DFT results

ZnO (space group P63/mmc, hexagonal) | GW (G0W0 from LDA) | theoretical smallest valence-to-conduction band gap at the same k-point 2.214 eV; vs expt.: ZnO (P63mc): band gap = 3.44 eV (0 K)
AlGaIn2S5O (space group Cm, monoclinic), -3.6% [010] uniaxial strain | HSE06@PBE | theoretical smallest valence-to-conduction band gap at the same k-point 1.240 eV
Be3Cd3S5Se (space group P3m1, trigonal) | DFT-PBEsol | theoretical smallest valence-to-conduction band gap at the same k-point 1.613 eV
ordered Hg0.5Zn0.5Se (space group P3m1, trigonal), (10-10) plane strained biaxially by -0.8% | hybrid DFT (HSE06) | theoretical smallest valence-to-conduction band gap at the same k-point 0.775 eV
BiAlO4 (space group P3221, trigonal) | PBE+D3(BJ) | theoretical smallest valence-to-conduction band gap at the same k-point 1.256 eV
Na3AsSe4 (space group I-43m, cubic), lattice fixed to that of Na3PSe4 | HSE06+D3(BJ) | theoretical smallest valence-to-conduction band gap at the same k-point 1.287 eV
NaNbSe2 (space group P63/mmc), -1.2% biaxial strain in the (0001) plane | DFT-PBEsol | theoretical smallest valence-to-conduction band gap at the same k-point 1.214 eV
Al4O5 (space group Cmcm, orthorhombic), lattice fixed to that of Fe4O5 | DFT-PBE | theoretical smallest valence-to-conduction band gap at the same k-point 0.572 eV
AlScGa4In2Se12 (space group P1, triclinic), (010) plane strained biaxially by -1.5% | PBEsol0 | theoretical smallest valence-to-conduction band gap at the same k-point 2.171 eV
beta-SiC, P = 2 GPa | PBEsol+D3(BJ) | theoretical smallest valence-to-conduction band gap at the same k-point 4.486 eV; vs expt.: SiC (cubic, F-43m) at ambient pressure: smallest direct gap = 6.0 eV (300 K)
TiSiC2 (space group P63mc, hexagonal), (0001) plane strained biaxially by +1% | hybrid DFT (HSE06) | theoretical smallest valence-to-conduction band gap at the same k-point 1.890 eV
SbSBr (space group Pnma, orthorhombic) | PBE+D3 | theoretical smallest valence-to-conduction band gap at the same k-point 1.764 eV; vs expt.: optical gap = 2.2 eV (approximate, light absorption)
PbSi5C6 (space group P3m1, trigonal), (0001) plane strained biaxially by -1.2% | mBJ | theoretical smallest valence-to-conduction band gap at the same k-point 0.772 eV
InGaSSe, sheet, +2% uniaxial strain along a shortest lattice vector | PBEsol+D3(BJ) | theoretical smallest valence-to-conduction band gap at the same k-point 1.329 eV
delafossite YCuO2 (space group R-3m, rhombohedral), shear strain of +2.25% between the [0001] and [1-100] directions | DFT-PBEsol | theoretical smallest valence-to-conduction band gap at the same k-point 2.674 eV
SnPtS4 (space group P2/m), +2% biaxial strain in the (001) plane | GW (G0W0 from PBE) | theoretical smallest valence-to-conduction band gap at the same k-point 1.915 eV
hexagonal BN, +1.6% [11-20] uniaxial strain | GW (G0W0 from PBE) | theoretical smallest valence-to-conduction band gap at the same k-point 4.837 eV; vs expt.: BN (hexagonal (layered), P63/mmc): smallest direct gap = 6.42 eV (film, 300 K, photocurrent excitation spectroscopy)
MgZn2O3 (space group Imm2), +2.4% uniaxial strain along [001], other dimensions held | vdW-DF2 | theoretical smallest valence-to-conduction band gap at the same k-point 1.498 eV; vs expt.: MgZn2O3 (alloy, P63mc): band gap = 3.99 eV (film, optical transmission)
TiHgO3 (space group R-3c, rhombohedral) | DFT (LDA) | theoretical smallest valence-to-conduction band gap at the same k-point 1.406 eV
ordered Sn0.25Si0.75O2 (space group R3m, rhombohedral), lattice fixed to that of GeSi3O8 | hybrid DFT (HSE06) | theoretical smallest valence-to-conduction band gap at the same k-point 5.641 eV
B20 RuSi, (001) plane strained biaxially by -1.5% | PBE0 (remark: doubtful: the step to a band edge, which was taken from another method's bands, may not hold here) | theoretical smallest valence-to-conduction band gap at the same k-point 1.549 eV; vs expt.: unstrained RuSi (P213): band gap = 0.26 eV (electrical transport)
ordered In0.5Ga0.5P0.5As0.5 (space group Pmm2, orthorhombic) | hybrid DFT (HSE06) | theoretical smallest valence-to-conduction band gap at the same k-point 0.863 eV
ordered W0.25Mo0.75S2 (space group Pmm2, orthorhombic), (001) plane strained biaxially by +0.8% | DFT (LDA) | theoretical smallest valence-to-conduction band gap at the same k-point 1.464 eV
ZrCdN2 (space group R-3m, rhombohedral) | PW91 | theoretical smallest valence-to-conduction band gap at the same k-point 2.231 eV
PtHfSSe3 (space group P3m1, trigonal) | optB88-vdW | theoretical smallest valence-to-conduction band gap at the same k-point 1.028 eV
SnHfSr2O6 (space group P4/m, tetragonal), P = 8 GPa | HSE06@PBE | theoretical smallest valence-to-conduction band gap at the same k-point 6.234 eV
AlGaAsP (space group Pmm2) | r²SCAN+rVV10 | theoretical smallest valence-to-conduction band gap at the same k-point 1.743 eV
ordered CsTa0.5Nb0.5O3 (space group Pmm2, orthorhombic) | DFT (r2SCAN) | theoretical smallest valence-to-conduction band gap at the same k-point 3.058 eV
HfLi8O6 (space group R-3, rhombohedral), (0001) plane strained biaxially by +1% | DFT-PBE | theoretical smallest valence-to-conduction band gap at the same k-point 5.424 eV
ordered WS0.75Se1.25 (space group P3m1, trigonal), P3m1 ordering, 25% unlike pairs | PBE+D3(BJ) | theoretical smallest valence-to-conduction band gap at the same k-point 0.615 eV
ordered Sn0.5Ge0.25Si0.25O2 (space group Cmm2, orthorhombic), (010) plane strained biaxially by -1.2% | DFT-PBE | theoretical smallest valence-to-conduction band gap at the same k-point 1.559 eV
o-HfO2 (space group Pca21, orthorhombic), shear strain of +1.5% between the [100] and [010] directions | PBE0@PBE | theoretical smallest valence-to-conduction band gap at the same k-point 7.282 eV; vs expt.: unstrained HfO2 (phase not stated): smallest direct gap = 5.9 eV